First-principles data

lead titanium oxide (PbTiO3) (R3m) | SevenNet-l3i5+D3(BJ) (machine-learned potential) | formation energy per atom -2.36 eV per atom [observed: PbTiO3 (macedonite, P4mm): formation enthalpy = -1198.7 kJ/mol (298.15 K)]
Sc2InGaO6 (R3), biaxially strained by +1.5% in the (0001) plane, cell otherwise fixed | PBE | theoretical direct band gap 2.901 eV
ordered Hf0.75Ti0.25N (Pmm2), [001] axis strained uniaxially by -0.75% | r2SCAN | a-axis lattice constant 3.100 Å | lattice constant b 5.358 Å | c 5.308 Å | crystal density 12.04 g/cm³ | avg. NN distance r_NN 2.213 Å | shortest center-to-vertex distance in the Ti coordination polyhedron 2.203 Å
gallium orthophosphate (GaPO4) (I-4) | BLYP (remark: doubtful: it includes the strain energy of another functional's geometry) | energy relative to the C2221 phase -7.78 meV/atom
rubidium copper trifluoride (RbCuF3) (Pm-3m) | LAK | formation energy per atom -2.50 eV per atom
AlAs (Fm-3m), on the lattice of AlP | HSE06 | theoretical band gap E_g 0.00 eV [observed: unstrained AlAs (F-43m): band gap = 2.16 eV]
cubic germanium(II) sulfide (Fm-3m), at 5 GPa | SCAN | atomic volume 18.3 Å³ per atom [observed: GeS (Pnma) at ambient pressure: volume = 20.54 Å³/atom (diffraction)]
In8Te3Se3S2 (Pm) | PBE+D3 | atomic volume 32.2 Å³ per atom
NbMo2ReS8, nanosheet, under an in-plane biaxial strain of +3% | GFN1-xTB (tight binding) | strain energy 15.88 meV/atom | average in-plane stress (tensile positive) 2.648 N/m
germanium monoselenide (GeSe), nanosheet | HSE06 | E_vac − E_CBM 3.26 eV
orthorhombic tridymite (SiO2) (C2221) | r2SCAN | a-axis lattice constant 4.959 Å | lattice constant b 8.820 Å | c 8.258 Å | crystal density 2.210 g/cm³ | avg. NN distance r_NN 1.607 Å [observed: a = 5.034, b = 8.755, c = 8.212 Å (diffraction, on the paper's own axes), density = 2.26 g/cm³ (α-tridymite)]
AlB3N4 (Pmm2), at 2 GPa | CHGNet 0.3.0+D3(BJ) (machine-learned potential) | atomic volume 9.3 Å³ per atom